DFT results

When SrB₂O₄ (strontium metaborate) (space group C2) is calculated with r2SCAN, the formation energy is -2.91 eV per atom.
We ran r2SCAN on TlBiSe₂ (thallium bismuth selenide) (space group Fd3̄m) and found that its formation energy is -0.49 eV per atom.
We ran r2SCAN+U on Ag2Ni4Mn3Fe(PO4)6 (space group C2) and found that its formation energy is -2.07 eV per atom.
We ran rev-vdW-DF2 on BaZnOSe (space group R3m) and found that its formation energy is -1.84 eV per atom.
When Sc₄Te₃I₂ (space group P3̄m1) is calculated with vdW-DF-cx, the formation energy is -1.18 eV per atom.
When the magnesium scandium sulfide Mg₂ScS₃ (space group P6₃/mmc) is calculated with r2SCAN+rVV10, the formation energy is -1.81 eV per atom.
When Cs₂Nd₂(SeO₃)(TeO₃)I₄ (space group P2₁/m) is calculated with HSE06, the formation energy is -1.86 eV per atom.
When MoSi₂ (molybdenum disilicide) (space group Cccm) is calculated with r2SCAN, the formation energy is -0.45 eV per atom. As measured, MoSi2 (I4/mmm) has a formation enthalpy of -131.4 kJ/mol, or -0.454 eV/atom (298 K).
When Ca₂Pd₆Al intermetallic (space group Fm3̄m) is calculated with r2SCAN, the formation energy is -0.71 eV per atom.
When Mo2N (space group R-3m) is calculated with rev-vdW-DF2, the formation energy is -0.36 eV per atom. Experimentally, Mo2N (I41/amd) has a formation enthalpy of -81.9 kJ/mol (at 298 K, by combustion calorimetry).
When WSi₂ (tungsten disilicide) (space group Fddd) (without spin polarization) is calculated with r2SCAN, the formation energy is -0.18 eV per atom. Experiment gives WSi2 (I4/mmm) a formation enthalpy of -94.1 kJ/mol, or -0.325 eV/atom (298 K).
When Zn₂In₃Sn intermetallic (space group P4̄m2) is calculated with r2SCAN, the formation energy is 0.03 eV per atom.